According to r2SCAN, HfWRe (Cmcm) (nonmagnetic calculation) has a V/N of 16.9 A^3/atom.
According to r²SCAN+rVV10, Ag2Ga2Te3S (C2) has a V/N of 27.6 A^3/atom.
At the r²SCAN+rVV10 level, ZrIn3 (I4/mmm) shows a V/N of 22.1 A^3/atom.
At the r2SCAN level, Ba3NiIr2O9 (P63/mmc) shows a V/N of 13.6 A^3/atom.
According to r2SCAN, Sc3Zr2N4 (C2/m) has a V/N of 13.1 A^3/atom.
According to PBEsol, Hf5Si4 (P41212) has a V/N of 17.4 A^3/atom.
At the r²SCAN+rVV10 level, Ba6As3O2 (I4/mmm) shows a V/N of 32.0 A^3/atom.
At the r²SCANh level, LiNO3 (R-3c) (nonmagnetic calculation) shows a V/N of 9.4 A^3/atom.
At the r²SCAN+D4 level, Tm2Te5 (Cmcm) shows a V/N of 28.9 A^3/atom.
At the r2SCAN level, V5Si3 (I4/mcm) shows a V/N of 12.8 A^3/atom. Experimentally, it has a volume of 13.21 Å³/atom (diffraction).
At the HSE06 level, zinc-blende AlN shows a V/N of 10.4 A^3/atom. When AlN (P63mc) is measured, the volume is 10.43 Å³/atom (diffraction).
At the r²SCAN+rVV10 level, LaBiOSe2 (P4/nmm) shows a V/N of 24.9 A^3/atom.
According to r2SCAN, LuPt8 (I4/mmm) has a V/N of 15.9 A^3/atom.
At the r2SCAN level, NaCl-type NdTe shows a V/N of 32.1 A^3/atom. Measurements on it find a volume of 30.50 Å³/atom (diffraction).
According to r2SCAN, Li3BS3 (Pnma) has a V/N of 18.1 A^3/atom. Experimentally, it has a volume of 18.05 Å³/atom (293 K, diffraction).
According to r2SCAN, OsGe32Si31 (P-43m) has a V/N of 21.3 A^3/atom.